Calculated properties

According to PBEsol, CoMo2Ru3 in P-6m2, #187 has an average volume per atom of 13.6 Å3/atom.

According to PBEsol, Hf3Ta3Si4 in Amm2 (-2% uniaxial strain along [100]) has an average volume per atom of 16.4 Å3/atom.

At the PBEsol level, HT-TiPtGe in Pnma, #62 shows an average volume per atom of 15.3 Å3/atom.

At the PET-OMat-S (machine-learned potential) level, TaCo5Al4 in P4/mmm (at 6 GPa) shows an average volume per atom of 11.7 Å3/atom.

According to PBEsol, Cd3SnSe2Te2 in R3m, #160 has an average volume per atom of 25.5 Å3/atom.

At the SevenNet-0 (machine-learned potential) level, Ni6Zn2N in P4/mmm, #123 shows an average volume per atom of 11.0 Å3/atom.

According to r2SCAN, layered LiNbO2 (uniaxial strain ε = -2.4% along [11-20]) has an average volume per atom of 9.4 Å3/atom. Experimentally, unstrained LiNbO2 (P63/mmc) has a volume of 9.66 Å³/atom (diffraction).

At the PBEsol level, SrCuTeO6 in P312, #149 shows an average volume per atom of 13.5 Å3/atom.

According to EAM (force field), WMo15 in Pm-3m, #221 has an average volume per atom of 15.7 Å3/atom.

According to PBEsol, Sc3Hf2TaIr6 in Cmmm, #65 has an average volume per atom of 16.5 Å3/atom.

At the PBEsol level, Ba2SrMnO6 in Fm-3m, #225 shows an average volume per atom of 14.5 Å3/atom.

According to r2SCAN, Ta7Cr in R-3m, #166 has an average volume per atom of 17.3 Å3/atom.

At the PBEsol level, VCu2 in Immm shows an average volume per atom of 11.8 Å3/atom.

At the AM05 level, KNbO3 in Amm2 (at 2.5 GPa) shows an average volume per atom of 12.7 Å3/atom. Experimentally, KNbO3 (Amm2) at ambient pressure has a volume of 12.94 Å³/atom (diffraction).

According to CHGNet 0.3.0 (machine-learned potential), Sb6TeSe3 in Pm has an average volume per atom of 30.9 Å3/atom.

According to PET-OMAD-S (machine-learned potential), Ag3Zn in Pm-3m, #221 has an average volume per atom of 15.9 Å3/atom.